LaAu3, (0001) film, about 7 Å thick, with Li for the outermost La by DFT-PBEsol => calculated E_gap 0.00 eV
OsSbS (P2_1/c) by DFT-HSE06 => calculated E_gap 1.95 eV; vs measured: band gap = 1.2 eV (thermal gap, from data above 700 K, resistivity vs temperature)
ordered In0.4Ga0.2Al0.4As (R3m), (11-20) facet, 6.2 Å film by PBE+D3(BJ) => calculated E_gap 0.39 eV
1T-hafnium(IV) selenide (P-3m1) by r2SCAN+rVV10 => calculated E_gap 0.58 eV; vs measured: band gap = 1.13 eV
Zn3S2Se (Imm2), (010) facet, 11.6 Å film by DFT-PBEsol => calculated E_gap 1.96 eV
SnGeSe2 (Pmc21), sheet, 1 layer by HSE06@PBE => calculated E_gap 1.55 eV
BiSb3Te6 (Cm), sheet, 1 layer by PBE+D3(BJ) => calculated E_gap 0.80 eV; vs measured: bulk BiSb3Te6 (alloy, R-3m): band gap = 0.17 eV (FTIR absorption edge)
Ta2VC3 (Immm), (001) facet, 9.2 Å film by DFT-PBEsol => calculated E_gap 0.00 eV
K2S (dipotassium sulfide) (Fm-3m), (111) facet, 12.9 Å film by PW91 => calculated E_gap 2.02 eV
ordered Ga0.5Al0.5BN2 (Cm) by HSE06@PBE => calculated E_gap 5.41 eV
Li2BaMgP2O8 (P-3) by DFT-r2SCAN => calculated E_gap 6.78 eV
ordered Bi2S0.5Se1.5Te (C2/m), two-dimensional structure, 2 layers by rSCAN => calculated E_gap 0.62 eV